Q: What does PET-OMat-S (machine-learned potential) give for TiSiC₂ (space group P3m1)?
A: The volume is 11.9 Å³/atom.

Q: What does DFT (PBEsol) give for cubic Laves phase CaPd₂?
A: The volume is 18.3 Å³/atom.

Task: estimate the MACE-MPA-0 (machine-learned potential) result for Pt2HgTe3 (space group P-3m1) (-2% biaxial strain in the (0001) plane).
Answer: volume 25.9 Å³/atom

Task: estimate the DFT (PBEsol) result for TlSrHg2 (space group Fm-3m) (remark: doubtful).
Answer: volume 26.7 Å³/atom

Q: What does DFT (PBE) give for MgZn7O8 (space group Pm) (-1.6% biaxial strain in the (010) plane)?
A: The volume is 12.2 Å³/atom.

Task: estimate the DFT (PBE) result for Mg₂SnGeO₆ (space group R3) ((0001) biaxial strain, ε = +0.5%).
Answer: volume 10.9 Å³/atom

Task: estimate the MACE-MPA-0 (machine-learned potential) result for In₃GaO₆ (space group R3̄) (R3̄ ordering, 50% unlike pairs).
Answer: volume 12.4 Å³/atom

Task: estimate the DFT (PBEsol) result for SnPdTe2S2 (space group P2/m).
Answer: volume 23.3 Å³/atom

Q: What does rev-vdW-DF2 give for WMo₃SSe₇ (space group P3m1)?
A: The volume is 20.2 Å³/atom.

Q: What does DFT (PBE) give for SrGa₂Zn₂ (space group Imm2)?
A: The volume is 20.9 Å³/atom.

Q: What does r2SCAN meta-GGA give for CdZnS₂ (space group P4̄m2)?
A: The volume is 22.2 Å³/atom.

Q: What does PET-OMat-S (machine-learned potential) give for FeMoPPb (space group Pm)?
A: The volume is 16.8 Å³/atom.

Measurements on ZrGeO4 (I41/a) find a volume of 10.41 Å³/atom (diffraction).
Q: What does DFT (PBEsol) give for zirconium orthogermanate (space group P4̄m2)?
A: The volume is 10.6 Å³/atom.

Task: estimate the r2SCAN meta-GGA result for Ga₂AsSb (space group R3m) (uniaxial [0001] strain of +1.5%).
Answer: volume 26.0 Å³/atom

Q: What does DFT (PBE) give for SnGe₄Si (space group P2₁)?
A: The volume is 25.5 Å³/atom.

As measured, BNbO4 (I41/amd) has a volume of 8.81 Å³/atom (diffraction).
Q: What does r2SCAN meta-GGA give for BNbO4 (space group I41/amd)?
A: The volume is 8.9 Å³/atom.

In experiments on ZnTe (P63mc), the volume is 27.59 Å³/atom (diffraction).
Task: estimate the DFT (PBE) result for wurtzite ZnTe (space group P63mc).
Answer: volume 29.6 Å³/atom

Q: What does PET-OMAD-S (machine-learned potential) give for Ca₃Ag₃AsP₂ (space group P6̄)?
A: The volume is 19.6 Å³/atom.

Task: estimate the DFT-LDA result for NaMoO₂ (space group R3̄m).
Answer: volume 9.9 Å³/atom

Task: estimate the DFT (PBEsol) result for LaNd₃Zr₄O₁₄ (space group R3̄m) ((112̄0) biaxial strain, ε = -1.5%).
Answer: volume 13.4 Å³/atom

Q: What does DFT (PBEsol) give for NbMo₃N₄ (space group P6₃mc) (at a pressure of 5 GPa)?
A: The volume is 9.8 Å³/atom.

Q: What does DFT (PBEsol) give for CdMnGeO₄ (space group Imma)?
A: The volume is 11.9 Å³/atom.

Task: estimate the DFT (PBE) result for MnFePtCo9 (space group P3m1) (-1% biaxial strain in the (0001) plane).
Answer: volume 11.4 Å³/atom

Task: estimate the r2SCAN meta-GGA result for AlGaAsP (space group Pmm2) (-2.4% biaxial strain in the (010) plane).
Answer: volume 20.8 Å³/atom

Q: What does r2SCAN meta-GGA give for Sr2HfTiO6 (space group Pmm2) (-1.5% biaxial strain in the (010) plane)?
A: The volume is 12.7 Å³/atom.

Task: estimate the DFT (PBEsol) result for Sn3N4 (space group I-43d).
Answer: volume 14.6 Å³/atom

Q: What does MACE-MPA-0 (machine-learned potential) give for CoAg (space group P3̄m1)?
A: The volume is 14.7 Å³/atom.

Q: What does SevenNet-0 (machine-learned potential) give for HfCo₂PdSi₄ (space group Pm) ((010) biaxial strain, ε = -1.5%)?
A: The volume is 13.8 Å³/atom.

Q: What does DFT (PBE) give for HfNbCSi (space group R3m)?
A: The volume is 14.9 Å³/atom.

Q: What does EAM (force field) give for Fe3PtNi3 (space group R3m) (-2.4% biaxial strain in the (0001) plane)?
A: The volume is 11.3 Å³/atom.

Q: What does DFT (PBEsol) give for NbAg (space group P4/mmm) (-3% biaxial strain in the (001) plane)?
A: The volume is 16.3 Å³/atom.

Task: estimate the DFT (PBE) result for CdSiN2 (space group R3m).
Answer: volume 12.5 Å³/atom